{"formula": "Sn4S5Se3", "case": "sheet, -1% uniaxial strain in its plane, at right angles to a shortest lattice vector", "xc": "DFT (LDA)", "calculated Eg (direct) [eV]": 0.835}
{"formula": "LiAgCl2", "sg": "R-3m", "case": "-0.8% uniaxial strain along [1-100]", "xc": "HSE06@PBE", "calculated Eg (direct) [eV]": 4.587}
{"formula": "ordered Ga0.6Al0.4P0.4Sb0.6", "sg": "Cm, #8", "xc": "DFT (PBEsol)", "calculated Eg (direct) [eV]": 0.353}
{"formula": "ordered Si0.5Sn0.5", "sg": "P3m1, #156", "xc": "GW (G₀W₀@PBE)", "calculated Eg (direct) [eV]": 0.583}
{"formula": "4H-tin disulfide", "xc": "GW (G₀W₀@PBE)", "calculated Eg (direct) [eV]": 2.242, "expt.": "SnS2 (CdI2 type (C6), P-3m1): smallest direct gap 2.88 eV (direct transition, optical absorption)"}
{"formula": "ordered InP0.75As0.25", "sg": "Cm, #8", "xc": "GW (G₀W₀@PBE)", "calculated Eg (direct) [eV]": 0.884}
{"formula": "ordered Cd0.75Zn0.25Te", "sg": "P3m1, #156", "xc": "MS2", "calculated Eg (direct) [eV]": 0.862}
{"formula": "gallium oxide (Ga2O3)", "sg": "R-3, #148", "xc": "HSEsol", "calculated Eg (direct) [eV]": 4.673, "expt.": "Ga2O3 (β, monoclinic, C2/m): smallest direct gap 4.76 eV"}
{"formula": "Sc3InYN5 (scandium indium yttrium nitride)", "sg": "I4mm, #107", "xc": "DFT (PBEsol)", "remark": "doubtful: the gap is so narrow that the bands may be crossed or inverted", "calculated Eg (direct) [eV]": 0.089}
{"formula": "Ti3SnS8 (titanium tin sulfide)", "sg": "P-4m2, #115", "case": "at a pressure of 20 GPa", "xc": "hybrid DFT (HSE06)", "remark": "doubtful: the step to a band edge, which was taken from another method's bands, may not hold here", "calculated Eg (direct) [eV]": 0.653}
{"formula": "Mg4SSeTe2", "sg": "P-42m", "case": "-1% biaxial strain in the (001) plane", "xc": "DFT (LDA)", "calculated Eg (direct) [eV]": 1.755}
{"formula": "Pb3CdTe4 (lead cadmium telluride)", "sg": "Imma, #74", "case": "-1.6% isotropic strain within the (100) plane", "xc": "B3LYP", "calculated Eg (direct) [eV]": 1.573}
{"formula": "Na2CO3", "sg": "C2/m", "case": "+1% uniaxial strain along [001]", "xc": "HSE06@PBE", "calculated Eg (direct) [eV]": 5.909}
{"formula": "2H-tungsten diselenide", "case": "+2% uniaxial strain parallel to [11-20]", "xc": "vdW-DF-cx", "calculated Eg (direct) [eV]": 1.469, "expt.": "unstrained WSe2 (P63/mmc): smallest direct gap 1.69 eV (0 K, reflectance of the A exciton)"}
{"formula": "cesium lead iodide (CsPbI3)", "sg": "Pm-3m, #221", "xc": "GW (G₀W₀@LDA)", "calculated Eg (direct) [eV]": 1.937}
{"formula": "Ga2AlN3 (gallium aluminum nitride)", "sg": "P63mc, #186", "xc": "HSE06@PBE", "calculated Eg (direct) [eV]": 3.829, "expt.": "Ga2AlN3 (alloy, P63mc): band gap 4.09 eV (film, photoluminescence peak)"}